When ordered AlAs0.75P0.25 (space group P-43m) is calculated with r²SCAN+rVV10, the net magnetic moment μ is 0.00 Bohr magnetons per atom. When HfNiSi (space group Pnma) is calculated with r²SCAN, the net magnetic moment μ is 0.00 Bohr magnetons per atom. We ran HSE06 on rutile cobaltous fluoride and found that its net magnetic moment μ is 0.00 Bohr magnetons per atom. When ScIn(BO3)2 (space group R-3) is calculated with r²SCAN, the net magnetic moment μ is 0.00 Bohr magnetons per atom. We ran r²SCAN on aluminum rubidium sulfate (RbAl(SO4)2) (space group P-3) and found that its net magnetic moment μ is 0.00 Bohr magnetons per atom. When Fe3Co4Al (space group P4/mmm) is calculated with r²SCAN, the net magnetic moment μ is 1.87 Bohr magnetons per atom. We ran r²SCAN on CdIn4Sb4S (space group R3m) and found that its net magnetic moment μ is 0.00 Bohr magnetons per atom. We ran r²SCAN on Sr2NdMn3O9 (space group C2/c) (remark: 4f moments left out) and found that its net magnetic moment μ is 0.00 Bohr magnetons per atom. When CoGe2Y (space group Cmcm) is calculated with r²SCAN, the net magnetic moment μ is 0.00 Bohr magnetons per atom. We ran r²SCAN on Ni2In-type GaMnPt and found that its net magnetic moment μ is 1.36 Bohr magnetons per atom. As measured, it has a net moment of 1.1 μB/atom (saturated by a field of about 0.5 T along c, from 2 to 50 K, by magnetometry, on a single crystal). We ran r²SCAN+rVV10 on antiperovskite Ca3SnO (space group Pm-3m) and found that its net magnetic moment μ is 0.00 Bohr magnetons per atom. We ran r²SCAN on ScTi4N5 (space group R-3m) and found that its net magnetic moment μ is 0.00 Bohr magnetons per atom. We ran r²SCAN on LiHo3GeS7 (space group P63) (remark: 4f moments left out) and found that its net magnetic moment μ is 0.00 Bohr magnetons per atom. When zinc-blende indium monophosphide is calculated with HSE06, the net magnetic moment μ is 0.00 Bohr magnetons per atom. We ran r²SCAN+U on CuO12V5 (space group C2) and found that its net magnetic moment μ is 0.11 Bohr magnetons per atom. When LaSiTe3 (space group R-3) is calculated with r²SCAN+rVV10, the net magnetic moment μ is 0.00 Bohr magnetons per atom. When magnesium zirconium trioxide (MgZrO3) (space group R-3) is calculated with HSE06, the net magnetic moment μ is 0.00 Bohr magnetons per atom. When MnSn (space group P4/nmm) is calculated with r²SCAN, the net magnetic moment μ is 1.78 Bohr magnetons per atom. We ran r²SCAN on potassium tetrasilicate wadeite and found that its net magnetic moment μ is 0.00 Bohr magnetons per atom. When ordered ZnSe0.75S0.25 (space group I-42m) is calculated with r²SCAN, the net magnetic moment μ is 0.00 Bohr magnetons per atom. When CaNbO3 (space group Pnma) is calculated with r²SCAN, the net magnetic moment μ is 0.00 Bohr magnetons per atom. We ran r²SCAN+U on potassium monoferrite (KFeO2) (space group Immm) and found that its net magnetic moment μ is 0.00 Bohr magnetons per atom. We ran r²SCAN+rVV10 on Sc2PtSn (space group Fm-3m) and found that its net magnetic moment μ is 0.00 Bohr magnetons per atom. When Ge7Y3 (space group Cmmm) is calculated with r²SCAN, the net magnetic moment μ is 0.00 Bohr magnetons per atom. We ran r²SCAN on AsNbTi (space group Pnma) and found that its net magnetic moment μ is 0.00 Bohr magnetons per atom. When AuPbSc (space group F-43m) is calculated with r²SCAN, the net magnetic moment μ is 0.00 Bohr magnetons per atom. When H4Mg2Os (space group Cmcm) is calculated with r²SCAN+rVV10, the net magnetic moment μ is 0.00 Bohr magnetons per atom. When arsenic monosulfide (As4S4) (space group C2/c) is calculated with r²SCAN+rVV10, the net magnetic moment μ is 0.00 Bohr magnetons per atom. When Na2MgBr4 (space group Cmmm) is calculated with r²SCAN, the net magnetic moment μ is 0.00 Bohr magnetons per atom. We ran r²SCAN on FeSi2Ta (space group Immm) and found that its net magnetic moment μ is 0.00 Bohr magnetons per atom. When N3NaSi2 (space group Cmc2_1) is calculated with r²SCAN, the net magnetic moment μ is 0.00 Bohr magnetons per atom. When Pd2Se3 (space group R-3m) is calculated with optB86b-vdW, the net magnetic moment μ is 0.00 Bohr magnetons per atom.